Relaxed structures from a DFT study of Sn on Ta's site in LiTaO3 (R3c)

They can include metastable forms and reference structures, such as a clean host or a free molecule. Learned potentials proposed many of the starting structures, and made any amorphous part.

A periodic cell (Li38O114SnTa37, charge +1), relaxed in r2SCAN:
190
Lattice="7.706 10.3812 4.6005 12.8434 -1.483 -4.6005 -5.1374 11.8642 -4.6005" pbc="T T T"
Li 7.676 10.365 -9.166
O 8.427 8.909 -7.577
O 6.126 10.54 -7.499
O 8.592 11.704 -7.437
Li 5.139 8.879 -6.991
Li 7.717 13.444 -7.016
Li 10.302 8.897 -6.85
Ta 10.271 5.956 -6.156
Sn 7.714 10.262 -6.21
Ta 2.537 10.371 -6.203
Ta 10.254 14.806 -6.173
O 6.672 8.811 -5.319
O 4.2 10.133 -5.259
O 4.092 13.515 -5.263
O 12.21 3.022 -5.219
O 9.28 4.621 -5.208
O 6.777 5.711 -5.224
O 11.931 5.739 -5.214
O 4.429 7.406 -5.227
O 9.641 7.475 -5.208
O 1.547 9.05 -5.233
O 11.874 9.054 -5.212
O -0.928 10.187 -5.212
O 9.412 10.19 -5.163
O 1.932 11.896 -5.208
O 12.199 11.906 -5.216
O 9.19 13.461 -5.233
O 6.772 14.461 -5.232
O 11.901 14.604 -5.211
O 9.608 16.329 -5.205
O 11.831 17.955 -5.239
Li 10.286 2.97 -4.573
Li 2.521 7.409 -4.56
Li 7.746 7.372 -4.563
Li 12.866 7.425 -4.559
O 6.713 11.469 -4.598
Li -0.012 11.878 -4.561
Li 4.838 11.851 -4.647
Li 10.253 11.856 -4.561
Li 7.683 16.306 -4.58
Li 12.836 16.311 -4.601
Ta 5.149 8.766 -4.083
Ta 10.269 -0.012 -3.878
Ta 7.696 4.447 -3.876
Ta 12.865 4.48 -3.898
Ta 0.002 8.924 -3.864
Ta 10.276 8.947 -3.878
Ta 12.835 13.31 -3.896
Ta 2.549 13.375 -3.89
Ta 10.263 17.793 -3.894
Ta 15.422 17.778 -3.889
Ta -2.61 13.329 -3.835
Ta 7.73 13.405 -3.787
O 6.188 10.648 -3.445
O 3.657 12.025 -2.988
O 8.62 -0.204 -2.921
O 5.784 1.527 -2.893
O 10.934 1.515 -2.925
O 3.574 3.133 -2.904
O 8.723 3.123 -2.929
O 13.871 3.145 -2.941
O 6.062 4.237 -2.909
O 11.231 4.231 -2.903
O 3.234 5.999 -2.933
O 8.336 5.985 -2.921
O 13.509 5.994 -2.929
O 1.033 7.603 -2.934
O 6.143 7.634 -2.896
O 11.309 7.585 -2.926
O -1.638 8.702 -2.906
O 3.577 8.729 -2.92
O 8.659 8.685 -2.894
O 13.812 8.701 -2.926
O 0.666 10.45 -2.924
O 10.952 10.445 -2.886
O 16.081 10.443 -2.933
O -1.562 12.027 -2.909
O 13.86 12.02 -2.923
O 8.742 12.056 -2.889
O 0.93 13.146 -2.914
O 11.208 13.155 -2.908
O 16.349 13.161 -2.902
O -1.939 14.862 -2.898
O 3.232 14.869 -2.915
O 8.387 14.894 -2.894
O 13.51 14.861 -2.932
O 1.014 16.466 -2.92
O 6.174 16.479 -2.932
O 11.284 16.465 -2.936
O 16.432 16.455 -2.925
O 3.508 17.572 -2.925
O 8.632 17.592 -2.901
O 13.763 17.565 -2.947
O 10.911 19.321 -2.94
O 6.082 13.281 -2.809
Li 7.721 1.483 -2.267
Li 10.288 5.945 -2.281
Li 15.422 5.936 -2.275
Li 0.037 5.958 -2.252
Li 2.637 10.393 -2.295
Li 12.871 10.376 -2.255
Li -0.008 14.832 -2.268
Li 15.435 14.824 -2.257
Li 7.694 19.285 -2.265
Li 5.152 5.939 -2.244
Li 7.83 10.392 -2.246
Li 10.297 14.84 -2.234
Li 5.142 14.933 -2.246
Ta -0.002 2.968 -1.573
Ta 5.113 2.957 -1.561
Ta 10.267 2.961 -1.603
Ta 2.613 7.449 -1.601
Ta 7.709 7.423 -1.573
Ta 12.835 7.427 -1.595
Ta 17.987 7.408 -1.588
Ta 0.018 11.851 -1.571
Ta 10.304 11.878 -1.556
Ta 15.425 11.857 -1.572
Ta 5.123 12.008 -1.565
Ta 12.865 16.237 -1.642
Ta 2.57 16.308 -1.578
Ta 5.131 20.771 -1.573
Ta 7.697 16.358 -1.544
O 4.183 10.565 -0.703
O 6.779 11.648 -0.673
O 1.911 0.05 -0.603
O 4.114 1.656 -0.592
O 1.63 2.747 -0.593
O 6.78 2.765 -0.6
O 4.492 4.501 -0.609
O 9.669 4.481 -0.616
O 1.584 6.128 -0.635
O 6.708 6.097 -0.614
O 11.849 6.1 -0.625
O 4.23 7.209 -0.608
O 9.359 7.202 -0.611
O 14.493 7.191 -0.63
O 17.346 8.938 -0.615
O 1.953 8.976 -0.643
O 7.064 8.97 -0.638
O 12.213 8.963 -0.624
O 14.42 10.545 -0.612
O 19.545 10.54 -0.624
O 9.284 10.554 -0.62
O 1.676 11.685 -0.63
O 11.95 11.683 -0.596
O 17.069 11.658 -0.615
O 4.451 13.407 -0.576
O 9.643 13.41 -0.604
O 14.777 13.393 -0.617
O 1.566 14.986 -0.622
O 6.699 15.01 -0.609
O 11.845 14.981 -0.631
O 4.227 16.103 -0.616
O 9.348 16.113 -0.606
O 1.927 17.835 -0.633
O 7.041 17.866 -0.605
O 4.132 19.425 -0.648
O 1.644 20.546 -0.622
Li 2.564 4.456 0.037
Li 7.721 4.463 0.035
Li 5.148 8.91 0.006
Li 10.281 8.904 0.033
Li 15.41 8.882 0.014
Li 7.712 13.355 0.038
Li 5.13 17.812 0.045
Li 2.548 13.365 0.079
Li 12.86 13.355 0.06
Ta 5.137 5.929 0.733
Ta 10.289 5.947 0.721
Ta 2.596 10.394 0.699
Ta 7.704 10.391 0.717
Ta 12.841 10.392 0.728
Ta 10.278 14.839 0.734
Ta 5.158 14.885 0.767
O 3.6 9.069 1.648
O 3.501 5.707 1.711
O 5.795 7.46 1.682
O 10.924 7.475 1.678
O 13.839 9.048 1.674
O 8.709 9.072 1.674
O 6.066 10.185 1.678
O 11.196 10.184 1.688
O 8.345 11.931 1.662
O 6.143 13.518 1.676
O 8.642 14.636 1.697
O 5.819 16.384 1.701
Li 7.72 7.408 2.323
Li 5.149 11.868 2.34
Li 10.267 11.872 2.354

A periodic cell (Li16O48SnTa15, charge +3), relaxed in r2SCAN with forces of up to 0.37 eV/Å left:
80
Lattice="5.1374 -8.8982 0 -5.1374 -8.8982 0 -5.1374 -2.9661 -9.201" pbc="T T T"
Li -0.036 -11.911 -9.062
Ta -5.164 -14.831 -8.536
Ta -5.119 -5.933 -8.478
Ta -2.586 -10.418 -8.422
Ta -7.756 -10.335 -8.444
O -6.775 -15.07 -7.556
O -4.547 -13.263 -7.597
O -1.877 -8.871 -7.552
O -4.108 -16.088 -7.515
O -1.6 -15.017 -7.465
O -6.717 -11.663 -7.522
O -4.216 -10.551 -7.453
O -7.052 -8.819 -7.514
O -4.11 -7.273 -7.545
O -4.451 -4.418 -7.508
O -4.254 -19.381 -7.446
O -1.58 -11.723 -7.353
Li -2.659 -13.375 -7.161
Li -5.119 -17.662 -6.975
Li -7.679 -13.368 -6.99
Li -5.127 -8.854 -6.863
Ta -2.574 -16.372 -6.207
Ta -5.121 -11.852 -6.235
Sn 0.09 -11.912 -6.167
Ta -2.561 -7.465 -6.236
O -3.456 -12.164 -5.273
O -0.924 -7.815 -5.252
O -3.087 -5.898 -5.263
O -3.291 -3.066 -5.261
O -3.646 -17.638 -5.224
O -3.101 -14.755 -5.191
O -6.064 -13.239 -5.222
O -5.747 -10.385 -5.162
O -3.629 -8.699 -5.242
O -6.089 -7.696 -5.21
Li -2.887 -10.385 -4.674
Li -4.87 -6.286 -4.678
O -0.396 -13.452 -4.641
O -1.034 -10.809 -4.567
Li -0.031 -6.013 -4.601
Li 2.555 -10.316 -4.543
Ta -2.453 -4.378 -4.055
Ta -2.624 -13.441 -3.915
Ta -5.175 -8.923 -3.874
Ta -0.013 -8.821 -3.773
O 0.555 -13.397 -3.457
O -1.597 -11.583 -3.406
O -4.06 -10.227 -2.968
O -4.528 -7.304 -2.973
O -1.64 -18 -2.881
O -4.151 -13.476 -2.869
O 1.026 -10.151 -2.882
O 0.637 -7.29 -2.931
O -1.585 -5.693 -2.904
O -1.96 -2.945 -2.884
O -1.704 -14.65 -2.756
O -1.643 -8.948 -2.786
Li -2.601 -7.26 -2.292
Li 0.054 -11.756 -2.225
Li 2.49 -7.433 -2.183
Li 0.02 -2.924 -2.222
Ta -0.106 -14.934 -1.564
Ta 2.588 -10.397 -1.56
Ta -2.614 -10.225 -1.552
Ta -0.048 -5.909 -1.516
O -0.599 -13.287 -0.702
O -3.539 -11.678 -0.683
O -0.944 -10.611 -0.695
O -3.531 -6.125 -0.663
O -0.996 -16.214 -0.568
O 1.562 -11.721 -0.646
O -1.049 -7.221 -0.596
O 1.61 -6.195 -0.576
O -0.657 -4.371 -0.604
O -0.9 -1.682 -0.596
O 1.954 -8.875 -0.543
O -3.297 -8.832 -0.541
Li -2.584 -13.357 -0.032
Li 2.545 -13.33 -0.019
Li -0.03 -8.907 -0.022

A periodic cell (Li16O48SnTa15, charge +1), relaxed in HSE06 with forces of up to 0.28 eV/Å left:
80
Lattice="5.1374 -8.8982 0 -5.1374 -8.8982 0 -5.1374 -2.9661 -9.201" pbc="T T T"
Li -5.139 -11.821 -9.199
Li -0.069 -11.842 -9.116
Ta -5.15 -14.803 -8.504
Ta -2.583 -10.372 -8.467
Ta -5.126 -5.932 -8.491
Ta -7.746 -10.356 -8.436
O -4.515 -13.28 -7.559
O -4.421 -4.441 -7.56
O -4.112 -16.117 -7.542
O -6.743 -15.056 -7.495
O -1.612 -15.084 -7.513
O -6.722 -11.687 -7.528
O -1.57 -11.673 -7.488
O -4.214 -10.582 -7.506
O -7.056 -8.866 -7.467
O -1.915 -8.858 -7.52
O -4.1 -7.252 -7.55
O -4.221 -19.438 -7.423
Li -5.137 -17.697 -7.023
Li -2.556 -13.346 -7.017
Li -5.099 -8.897 -6.882
Li -2.541 -4.466 -6.848
Ta -2.595 -16.383 -6.21
Sn -0.004 -11.984 -6.205
Ta -5.168 -11.863 -6.199
Ta -2.584 -7.425 -6.198
O -1.054 -13.423 -5.311
O -3.644 -8.706 -5.261
O -3.656 -17.669 -5.239
O -3.298 -14.851 -5.196
O -6.139 -13.186 -5.242
O -3.526 -12.116 -5.246
O -5.765 -10.35 -5.197
O -0.956 -7.812 -5.216
O -6.132 -7.636 -5.176
O -3.15 -5.913 -5.204
O -3.463 -3.173 -5.145
O -1.004 -10.782 -4.571
Li -2.876 -10.382 -4.649
Li 2.54 -10.395 -4.576
Li -5.089 -5.963 -4.579
Li -0.105 -5.94 -4.573
Ta -2.569 -13.471 -4.073
Ta -5.165 -8.871 -3.882
Ta -2.563 -4.392 -3.888
Ta 0.011 -8.838 -3.774
O -1.527 -11.587 -3.444
O -4.048 -10.196 -2.977
O -1.48 -5.739 -2.954
O -1.618 -17.998 -2.886
O -1.554 -14.588 -2.894
O 0.987 -13.584 -2.883
O -4.099 -13.517 -2.879
O 1.044 -10.173 -2.889
O -4.512 -7.361 -2.917
O 0.678 -7.362 -2.887
O -1.894 -2.909 -2.888
O -1.609 -8.964 -2.77
Li -5.064 -11.851 -2.31
Li 0.135 -11.855 -2.265
Li -2.55 -7.268 -2.274
Li 2.599 -7.379 -2.19
Ta -0.015 -14.817 -1.576
Ta 2.597 -10.375 -1.564
Ta -2.603 -10.232 -1.554
Ta -0.001 -5.874 -1.57
O -3.543 -11.669 -0.702
O -0.957 -10.604 -0.656
O -1.015 -16.127 -0.62
O -0.634 -13.275 -0.636
O 1.565 -11.68 -0.628
O 1.956 -8.852 -0.593
O -3.269 -8.841 -0.558
O -1.034 -7.175 -0.596
O -3.522 -6.146 -0.571
O 1.633 -6.15 -0.601
O -0.635 -4.371 -0.625
O -0.916 -1.674 -0.582
Li -2.572 -13.34 -0.022
Li 2.559 -13.309 -0.009

A periodic cell (Li16O48SnTa15, charge +1), relaxed in DD-RSH-CAM with forces of up to 0.21 eV/Å left:
80
Lattice="5.1374 -8.8982 0 -5.1374 -8.8982 0 -5.1374 -2.9661 -9.201" pbc="T T T"
Li -0.077 -11.847 -9.131
Ta -5.152 -14.803 -8.503
Ta -2.583 -10.372 -8.47
Ta -5.127 -5.929 -8.483
Ta -7.746 -10.354 -8.432
O -4.53 -13.28 -7.556
O -4.437 -4.435 -7.556
O -4.105 -16.104 -7.536
O -6.734 -15.074 -7.489
O -1.607 -15.099 -7.514
O -6.71 -11.666 -7.524
O -1.557 -11.661 -7.49
O -4.204 -10.598 -7.503
O -7.078 -8.86 -7.461
O -1.927 -8.861 -7.514
O -4.091 -7.237 -7.545
O -4.216 -19.452 -7.419
Li -5.136 -17.695 -7.037
Li -2.552 -13.343 -7.034
Li -5.096 -8.901 -6.891
Li -2.542 -4.466 -6.859
Ta -2.595 -16.38 -6.198
Sn -0.005 -11.99 -6.207
Ta -5.169 -11.864 -6.199
Ta -2.586 -7.424 -6.193
O -1.061 -13.411 -5.313
O -3.648 -8.702 -5.258
O -3.666 -17.652 -5.235
O -3.279 -14.844 -5.189
O -6.15 -13.169 -5.238
O -3.531 -12.13 -5.242
O -5.744 -10.351 -5.194
O -0.967 -7.825 -5.21
O -6.136 -7.655 -5.172
O -3.135 -5.912 -5.2
O -3.479 -3.193 -5.138
Li -2.871 -10.393 -4.659
O -1.006 -10.791 -4.564
Li 2.531 -10.401 -4.59
Li -5.095 -5.959 -4.594
Li -0.103 -5.927 -4.579
Ta -2.565 -13.474 -4.076
Ta -5.163 -8.869 -3.879
Ta -2.566 -4.395 -3.886
Ta 0.004 -8.838 -3.768
O -1.522 -11.585 -3.472
O -4.032 -10.181 -2.975
O -1.468 -5.723 -2.95
O -1.603 -18.021 -2.878
O -1.54 -14.568 -2.891
O 0.995 -13.601 -2.876
O -4.09 -13.533 -2.877
O 1.049 -10.159 -2.89
O -4.527 -7.358 -2.918
O 0.661 -7.362 -2.886
O -1.916 -2.91 -2.888
O -1.601 -8.973 -2.757
Li -5.057 -11.856 -2.322
Li 0.134 -11.852 -2.286
Li -2.541 -7.263 -2.286
Li 2.599 -7.379 -2.196
Ta -0.01 -14.821 -1.575
Ta 2.594 -10.372 -1.562
Ta 0.001 -5.88 -1.568
Ta -2.606 -10.227 -1.542
O -3.554 -11.653 -0.699
O -1.026 -16.112 -0.617
O -0.618 -13.279 -0.632
O 1.551 -11.666 -0.629
O -0.97 -10.621 -0.648
O 1.973 -8.849 -0.593
O -1.043 -7.157 -0.592
O -3.527 -6.162 -0.569
O 1.627 -6.163 -0.598
O -0.613 -4.368 -0.623
O -0.931 -1.692 -0.577
O -3.258 -8.837 -0.548
Li -2.574 -13.339 -0.034
Li 2.557 -13.304 -0.023
Li 0 -8.852 -0.003

A periodic cell (Li16O48SnTa15, charge +1), relaxed in r2SCAN with forces of up to 0.49 eV/Å left:
80
Lattice="5.1374 -8.8982 0 -5.1374 -8.8982 0 -5.1374 -2.9661 -9.201" pbc="T T T"
Li -5.141 -11.824 -9.193
Li -0.071 -11.847 -9.112
Ta -5.151 -14.8 -8.505
Ta -2.587 -10.372 -8.468
Ta -5.125 -5.921 -8.482
Ta -7.743 -10.362 -8.44
O -4.502 -13.274 -7.561
O -4.106 -7.266 -7.551
O -4.41 -4.432 -7.558
O -4.112 -16.122 -7.543
O -1.625 -15.075 -7.516
O -6.757 -15.049 -7.498
O -6.721 -11.704 -7.533
O -1.576 -11.688 -7.496
O -4.232 -10.577 -7.513
O -7.043 -8.864 -7.473
O -1.906 -8.856 -7.518
O -4.233 -19.42 -7.42
Li -5.139 -17.69 -7.017
Li -2.556 -13.347 -7.015
Li -5.101 -8.899 -6.874
Li -2.542 -4.469 -6.845
Ta -2.59 -16.376 -6.208
Sn -0.003 -11.964 -6.187
Ta -5.171 -11.865 -6.202
Ta -2.59 -7.419 -6.198
O -1.051 -13.422 -5.312
O -3.641 -8.716 -5.261
O -3.653 -17.68 -5.243
O -3.305 -14.849 -5.202
O -6.135 -13.203 -5.242
O -3.516 -12.108 -5.246
O -5.775 -10.342 -5.201
O -0.946 -7.804 -5.221
O -6.116 -7.623 -5.176
O -3.165 -5.905 -5.202
O -3.439 -3.156 -5.153
O -1.012 -10.774 -4.566
Li -2.874 -10.388 -4.65
Li 2.542 -10.387 -4.568
Li -5.094 -5.956 -4.568
Li -0.097 -5.943 -4.567
Ta -2.569 -13.463 -4.066
Ta -5.167 -8.868 -3.88
Ta -2.561 -4.396 -3.887
Ta 0.016 -8.839 -3.775
O -1.529 -11.592 -3.44
O -4.05 -10.213 -2.98
O -1.482 -5.754 -2.957
O -1.632 -17.985 -2.886
O -1.557 -14.597 -2.889
O 0.977 -13.575 -2.882
O -4.118 -13.521 -2.882
O 1.042 -10.197 -2.901
O -4.498 -7.359 -2.914
O 0.693 -7.359 -2.885
O -1.878 -2.903 -2.892
O -1.619 -8.968 -2.785
Li -5.055 -11.859 -2.303
Li 0.13 -11.856 -2.267
Li -2.543 -7.275 -2.272
Li 2.598 -7.377 -2.182
Ta -0.013 -14.821 -1.573
Ta 2.597 -10.374 -1.564
Ta -2.606 -10.237 -1.555
Ta -0.002 -5.879 -1.568
O -3.54 -11.683 -0.7
O -0.945 -10.6 -0.661
O -1.012 -16.143 -0.619
O -0.647 -13.271 -0.636
O 1.567 -11.694 -0.629
O -3.287 -8.839 -0.562
O 1.941 -8.847 -0.601
O -1.035 -7.193 -0.596
O -3.507 -6.139 -0.574
O 1.648 -6.14 -0.603
O -0.644 -4.366 -0.627
O -0.904 -1.666 -0.586
Li -2.573 -13.338 -0.019
Li 2.561 -13.308 -0.003
